First-principles data

formula  symmetry  experiment  method  volume [Å³/atom]
AuGa  Pnma, no. 62  volume = 17.14 Å³/atom (diffraction)  PBE  18.5
MnCoP  Pnma, no. 62  volume = 11.64 Å³/atom (diffraction)  SevenNet-l3i5 (machine-learned potential)  11.3
La3Ni2B2N3  I4/mmm, no. 139  volume = 14.38 Å³/atom (diffraction)  PBEsol  13.7
Ni2GaAl  Fm-3m  -  PET-MAD-S 1.6 (machine-learned potential)  11.8
SnGeSi4O12  C222, no. 21  -  SevenNet-0 (machine-learned potential)  15.7
chromatite (calcium chromate(VI))  -  volume = 13.89 Å³/atom (diffraction)  RPBE  14.7
TiVWN3  Amm2, no. 38  -  PBE  9.6
titanium diantimonide  I4/mcm, no. 140  volume = 21.51 Å³/atom (293 K, diffraction)  PBE  21.9
Nb3WO8  C222  -  PET-OMat-S (machine-learned potential)  12.6
γ′-Cu3Al  -  -  PBE  12.5
zirconium diphosphide  Pnma, no. 62  volume = 16.69 Å³/atom (diffraction)  MACE-MPA-0 (machine-learned potential)  16.2
Mg2Sn3O8  C2/m, no. 12  -  rigid-ion Morse (force field)  12.5
Mg3Cu3Ag2  C222  -  PET-OMAD-S (machine-learned potential)  15.3
CoPtGeSi  P21, no. 4  -  PBEsol  13.7
AlIn3P2As2  Fmm2, no. 42  -  PET-OMAD-S+D3(BJ) (machine-learned potential)  24.6
HfZr2N2  P2/m, no. 10  -  PBE  14.4
cadmium monoxide  Fm-3m, no. 225  volume = 12.94 Å³/atom (diffraction)  r²SCAN  13.2
W2CrMoO12  Cm, no. 8  -  r2SCAN+rVV10  12.0
Mg4Ge2SnSiN8  P1, no. 1  -  optB88-vdW  12.5
Zr4GeC3  P-43m, no. 215  -  PET-MAD-S 1.6 (machine-learned potential)  18.8
PbGe  F-43m  -  PBE  33.5
Y3ScB8  P6/mmm, no. 191  -  r²SCAN  11.7
Co2PtNi9  P-3m1, no. 164  -  EAM (force field)  11.1
PtNi3  P4/mmm  -  PET-OMat-S (machine-learned potential)  12.1
Li2Sc2TeSe3  R3m, no. 160  -  revPBE  29.7
cadmium(II) telluride  -  volume = 34.01 Å³/atom (diffraction)  PBE+D3(BJ)  35.2
Y2ScIn2N5  Immm, no. 71  -  MACE-MPA-0 (machine-learned potential)  13.4
Sn3CdZnSe5  Cm, no. 8  -  PBE  26.1
L12 FePt3  Pm-3m  volume = 14.42 Å³/atom (diffraction)  PBEsol  14.3
V2W3  C2/m, no. 12  -  PBEsol  14.7
Rb2PdTe2  Immm, no. 71  -  LDA  32.7
WC-type MoN  P-6m2  MoN (P63mc): volume = 10.01 Å³/atom (diffraction)  PBE  10.2